Q: What does PBEsol give for hexagonal La2O2S (+2.4% biaxial (11-20) strain at constant perpendicular cell length) (remark: without LO-TO splitting)?
A: The top optical phonon is 388 cm-1.

Task: estimate the PET-OMat-S (machine-learned potential) result for PbGeC2 (P-4m2) (-1% uniaxial strain along [110]) (remark: without LO-TO splitting).
Answer: top optical phonon 618 cm-1

Q: What does SevenNet-l3i5 (machine-learned potential) give for Ga4AsBi3 (Amm2) (remark: without LO-TO splitting)?
A: The top optical phonon is 195 cm-1.

Task: estimate the PBEsol result for tetragonal PtW (P4/nmm, tetragonal) (remark: without LO-TO splitting).
Answer: top optical phonon 220 cm-1

In the lab, ClLi (Fm-3m) shows a highest zone-centre phonon of 201 cm⁻¹ (film, far-infrared transmission).
Q: What does LDA give for tetragonal ClLi (I4/mmm, tetragonal) (remark: without LO-TO splitting)?
A: The top optical phonon is 295 cm-1.

In the lab, C (Fd-3m) shows a highest zone-centre phonon of 1332 cm⁻¹ (diamond, single crystal, T2g, Raman).
Task: estimate the PBEsol result for cubic diamond (C) (remark: without LO-TO splitting).
Answer: top optical phonon 1305 cm-1

Task: estimate the r2SCAN result for marcasite-type RuAs2 (Pnnm) (remark: without LO-TO splitting).
Answer: top optical phonon 303 cm-1

Q: What does SevenNet-l3i5 (machine-learned potential) give for tetragonal AlNbO4 (P-4m2, tetragonal) (remark: without LO-TO splitting)?
A: The top optical phonon is 671 cm-1.

When unstrained O2Zr (monoclinic, P21/c) is measured, the highest zone-centre phonon is 757 cm⁻¹ (highest Raman-active mode, Raman spectroscopy).
Task: estimate the PET-MAD-S 1.6 (machine-learned potential) result for rutile-type O2Zr (constrained to the SnO2 lattice) (remark: without LO-TO splitting).
Answer: top optical phonon 851 cm-1

Task: estimate the MACE-MPA-0 (machine-learned potential) result for Li3Ag (Fm-3m) (+2.4% biaxial strain in the (001) plane, other dimensions held) (remark: without LO-TO splitting).
Answer: top optical phonon 321 cm-1

Q: What does LDA give for SnCdSeTe (Pm) (remark: without LO-TO splitting)?
A: The top optical phonon is 149 cm-1.

Q: What does PET-OMAD-S (machine-learned potential) give for rhombohedral AgCl2Cu (R3m, rhombohedral) (under an applied pressure of 6 GPa) (remark: without LO-TO splitting)?
A: The top optical phonon is 350 cm-1.